formula; space group; case; functional; volume per atom [Å^3/atom]; lab value
beta-Cr2N; P-31m; at 4 GPa; DFT (PBEsol); 9.2; Cr2N (P-31m) at ambient pressure: volume = 9.97 Å³/atom (diffraction)